First-principles data

Within r²SCAN+rVV10, B4 magnesium sulfide is found to have an average volume per atom of 22.5 Å^3/atom. In the lab, MgS (Fm-3m) shows a volume of 17.61 Å³/atom (diffraction).